trigonal Mo2Ru intermetallic (space group P-3m1, #164) / RPA@r2SCAN / ΔHf: 0.15 eV atom⁻¹
La2PtPdP2 (space group P-6m2), +2% biaxial strain in the (0001) plane, other dimensions held / PET-OMat-S (machine-learned potential) (remark: without LO-TO splitting) / highest Γ-point phonon frequency: 228 cm⁻¹
monoclinic LiSeO3F (space group C2/m, #12) / SevenNet-l3i5+D3(BJ) (machine-learned potential) / G_VRH: 8.12 GPa / VRH-averaged elastic modulus E: 21.16 GPa / ν (Hill average): 0.302
monoclinic Tl2ZrCl4IBr (space group Cm, #8), (001) biaxial strain, ε = +1.5% / DFT-r2SCAN / longest Cl bond length in the first coordination shell: 2.467 Å / relative change in the (001) interplanar spacing: -1.469 %
rhombohedral YCuOS (space group R-3m, #166) / DFT-HSE06 / calculated lowest direct bandgap: 2.904 eV / hole effective mass (harmonic mean over directions): 0.765 m_0
monoclinic BaNb2O6 (barium metaniobate) (space group C2/m, #12) / DFT-PBEsol / G_VRH: 40.49 GPa / VRH-averaged elastic modulus E: 105.3 GPa / ν (Hill average): 0.301 / longitudinal wave velocity of the polycrystalline aggregate: 5.329 km s⁻¹ / polycrystalline transverse sound velocity: 2.845 km s⁻¹
LaLuNSeF (space group C2/m) / mTASK / calculated VBM–CBM gap: 2.82 eV
trigonal Al2NP (space group P3m1, #156), under an applied pressure of 2.5 GPa / DFT-r2SCAN (remark: without LO-TO splitting) / highest Γ-point phonon frequency: 679 cm⁻¹
tetragonal MgInBr2Cl (space group P4/mmm, #123) / DFT-HSE06 / unit-cell edge length a: 5.367 Å / cell parameter along the c axis: 4.888 Å / density ρ: 3.944 g/cc / mean nearest-neighbour (NN) spacing: 2.777 Å / average distance d_avg from Br to the 2 nearest atoms: 2.683 Å
cubic LiTiPdGa intermetallic (space group F-43m, #216) / BEEF-vdW / minimum optical phonon frequency ω_min at the Γ point (imaginary modes negative): 174.9 cm⁻¹
orthorhombic Cd2MgSTe2 (space group Imm2, #44) / PET-MAD-S 1.6 (machine-learned potential) / ΔHf: -0.85 eV atom⁻¹
monoclinic MoTiSiGe3 (space group C2, #5), (010) biaxial strain, ε = -2.25% / DFT-r2SCAN / minimum optical phonon frequency ω_min at the Γ point (imaginary modes negative): 121.7 cm⁻¹
Pb4CdSe5 (space group R-3m) / DFT (LDA) / minimum optical phonon frequency ω_min at the Γ point (imaginary modes negative): 36.17 cm⁻¹
FeRhNi4 (space group Amm2) / PBEsol+DMFT / maximum dynamically screened moment of a d shell in the paramagnetic state: 2.576 Bohr magnetons / maximum instantaneous local moment of a d shell: 2.800 Bohr magnetons
tetragonal In4P2AsSb (space group I-42m, #121) / revM11 / calculated lowest direct bandgap: 4.403 eV
tetragonal Sc3NiAu2 intermetallic (space group P4/mmm, #123) / optB88-vdW / ΔHf: -0.76 eV atom⁻¹
hexagonal LaFI2 (space group P6_3/mmc, #194) / r2SCAN+D3(BJ) / calculated lowest direct bandgap: 3.018 eV
tetragonal La3In2 intermetallic (space group I4/mmm, #139) / r2SCAN+SOC / cell volume per atom: 32.0 A^3/atom
trigonal Al3NPAs (space group P3m1, #156), under an applied pressure of 4 GPa / r2SCAN0 / calculated lowest direct bandgap: 1.198 eV
Sr3MgN (space group Pm-3m) / SOGGA / DOS within ~0.2 eV of EF: 0.770 states/eV per atom / G_VRH: 23.61 GPa / VRH-averaged elastic modulus E: 58.02 GPa / stiffness matrix element C11: 66.07 GPa / stiffness matrix element C12: 20.41 GPa / stiffness matrix element C44: 24.15 GPa
delta′-NbN (space group P63/mmc) / DFT-r2SCAN / DOS within ~0.4 eV of EF: 0.193 states/eV per atom / direction-averaged ωp: 3.100 eV / Drude ħω_p (ab-plane component): 2.907 eV / Drude ħω_p (c-axis component): 3.455 eV / mean ρ0 × λ over crystal directions: 25.00 10⁻¹⁶ Ω m² / in-plane ρ0 × λ (⊥ c): 28.56 10⁻¹⁶ Ω m²; vs measured: NbN (Fm-3m): plasma energy 7.17 eV (film, 295 K, Drude-Lorentz fit to published optical spectra), plasma energy 9.15 eV (film, Drude-Lorentz fit to a published dielectric function), plasma energy 8.89 eV (film, Drude-Lorentz fit to a published dielectric function)
ScAlN2 (space group P4/nmm) / SOGGA11 / cell volume per atom: 10.0 A^3/atom
hexagonal InGa intermetallic (space group P-6m2, #187) / r2SCAN+SOC / calculated VBM–CBM gap: 0.00 eV
hexagonal RbCsSc2Se4 (rubidium cesium scandium selenide) (space group P-6m2, #187) / mTASK / effective mass of electrons: 0.83 m_0
LaInSe2 (space group Pmn21) / RS-DDH+SOC / calculated VBM–CBM gap: 1.54 eV
cubic Ta3Pd intermetallic (space group Pm-3n, #223) / DFT-r2SCAN / ν (Hill average): 0.312 / longitudinal wave velocity of the polycrystalline aggregate: 4.714 km s⁻¹ / polycrystalline transverse sound velocity: 2.463 km s⁻¹ / elastic-constant Debye temperature TD: 317.4 K
tetragonal CoPdCu2N (cobalt palladium copper nitride) (space group P4/mmm, #123), (001) biaxial strain, ε = -3% / PET-OMat-S (machine-learned potential) / minimum optical phonon frequency ω_min at the Γ point (imaginary modes negative): 133.9 cm⁻¹
RbLiTe (space group P4/nmm) / DFT-PBEsol (remark: without LO-TO splitting) / highest Γ-point phonon frequency: 318 cm⁻¹
MoNiAl (space group Imma) / PET-OMat-S (machine-learned potential) / cell volume per atom: 13.2 A^3/atom
Cu2CoBr4 (space group I-42m) / DFT-PBEsol / magnetic moment: 0.43 μB/atom
tetragonal BaSrZn intermetallic (space group P4/mmm, #123) / DFT-r2SCAN / phonon-limited basal-plane resistivity at 300 K: 35.21 uOhm cm / 300 K lattice-scattering resistivity along c: 54.45 uOhm cm / λ: 0.358 / electron mean free path at 300 K: 5.722 nm
orthorhombic Cs2SICl3Br2 (space group Fmm2, #42) / DFT-r2SCAN / cell volume per atom: 34.4 A^3/atom